{"compound": "PtPd5 intermetallic", "space_group": "C2/m, No. 12", "system": "(100) slab, 9.0 Å thick", "method": "r²SCAN", "surface energy [J/m²]": 1.56}
{"compound": "AsCuFSr", "space_group": "P4/nmm, No. 129", "system": "(101) slab, 11.0 Å thick", "method": "r²SCAN", "work function [eV]": 2.86}
{"compound": "barium platinum gallium arsenide Ba2Pt6GaAs", "space_group": "R-3m, No. 166", "method": "PET-OMat-S (machine-learned potential)", "shear modulus (Hill average) [GPa]": 25.28, "Young's modulus (Hill average) [GPa]": 69.81, "elastic constant C11 [GPa]": 155.0, "elastic constant C12 [GPa]": 81.40, "elastic constant C13 [GPa]": 74.63, "elastic constant C33 [GPa]": 117.6}
{"compound": "Ta6FeIr intermetallic", "space_group": "Pm-3, No. 200", "method": "HSE06", "volume [Å³ per atom]": 16.5}
{"compound": "BaSr4Ca8", "space_group": "C2/m", "method": "MACE-MPA-0 (machine-learned potential)", "volume [Å³ per atom]": 47.5}
{"compound": "Cs2AgAuCl6", "space_group": "I4/mmm", "system": "(100) surface, 3.6 Å film", "method": "GGA-PBEsol", "ionization potential [eV]": 6.21}
{"compound": "CdHg2ZnS4", "space_group": "P3m1", "system": "Ga substituting for Cd, 1 in 4", "method": "r²SCAN", "substitution energy [eV]": 0.64}
{"compound": "C5Si4Ti", "space_group": "Cm, No. 8", "method": "HISS", "calculated widest gap near the Fermi level [eV]": 2.677, "calculated gap between filled and empty levels [eV]": 2.677}
{"compound": "GeI3In", "space_group": "Cmcm, No. 63", "method": "MACE-MPA-0 (machine-learned potential)", "shear modulus (Hill average) [GPa]": 7.05, "Young's modulus (Hill average) [GPa]": 18.87, "Poisson's ratio (Hill average)": 0.339, "longitudinal speed of sound in a polycrystal [km/s]": 2.405, "transverse speed of sound in a polycrystal [km/s]": 1.188, "elastic Debye temperature [K]": 118.3}
{"compound": "BaAu intermetallic", "space_group": "Pnma, No. 62", "system": "(100) slab, 12.4 Å thick", "method": "GGA-PBEsol", "density of states within about 0.2 eV of the Fermi level [states/eV per atom]": 0.771}
{"compound": "ordered CaSe0.8Te0.2", "space_group": "I4/m, No. 87", "system": "(001) slab, 6.0 Å thick", "method": "HSE06", "ionization potential [eV]": 5.47}
{"compound": "Sc3BiN", "space_group": "R-3m", "method": "r²SCAN", "volume [Å³ per atom]": 18.1}
{"compound": "ScHf3Al8", "space_group": "Cm", "system": "Ga substituting for Al (site 2 of 4), 1 in 24", "method": "optB88-vdW", "remark": "doubtful: it includes the strain energy of another functional's geometry", "substitution energy [eV]": 0.17}
{"compound": "BaMgPt2Al intermetallic", "space_group": "I-4m2, No. 119", "system": "(100) slab, 4.3 Å thick", "method": "MVS", "remark": "doubtful", "density of states within about 0.2 eV of the Fermi level [states/eV per atom]": 0.497}
{"compound": "Ba2SrZn intermetallic", "space_group": "P4/mmm, No. 123", "system": "neutral zinc self-interstitial, 32-atom host supercell", "method": "GGA-PBEsol", "density of states within about 0.4 eV of the Fermi level [states/eV per atom]": 1.097}
{"compound": "ordered Hf2.5Zr1.5N", "space_group": "C2/c, No. 15", "system": "neutral interstitial oxygen atom, vs. pure elements, 40 atoms/cell", "method": "GGA-PBEsol", "formation energy [eV]": -5.36}
{"compound": "tantalum tungsten carbide Ta3WC3", "space_group": "R3m, No. 160", "system": "neutral tantalum vacancy (site 2 of 3), 28-atom host supercell", "method": "HSE06", "density of states within about 0.4 eV of the Fermi level [states/eV per atom]": 0.277}
{"compound": "perovskite AlCTi3", "system": "arsenic-on-aluminum substitution, 14.3% As doping", "method": "LDA", "density of states within about 0.4 eV of the Fermi level [states/eV per atom]": 0.787}
{"compound": "PdGaF6", "space_group": "P-1", "method": "HSE06", "density of states within about 0.2 eV of the Fermi level [states/eV per atom]": 0.507}
{"compound": "Ca2PdAu3In2 intermetallic", "space_group": "P3m1, No. 156", "system": "strontium-on-calcium substitution (14-fold site), 1 in every 8 substituted", "method": "HSE12s", "density of states within about 0.4 eV of the Fermi level [states/eV per atom]": 0.379}
{"compound": "LaRh6Sn4 intermetallic", "space_group": "P-6m2, No. 187", "method": "HSE06", "formation energy [eV per atom]": -0.76}
{"compound": "ClCsF2", "space_group": "C2/m, No. 12", "system": "sulfur-on-chlorine substitution, 1 in every 8 substituted", "method": "r²SCAN", "net spin moment of the cell [μB]": 1, "largest spin moment on one atom [μB]": 0.392}
{"compound": "ScCu2Al", "space_group": "Fm-3m", "method": "r²SCAN", "lattice constant a [Å]": 6.165, "experimental value": "a = 6.199 Å"}
{"compound": "manganese platinum selenide MnPt2Se6", "system": "neutral selenium-on-platinum antisite in a sheet, 27-atom host supercell", "method": "HSE06", "electron affinity [eV]": 4.97}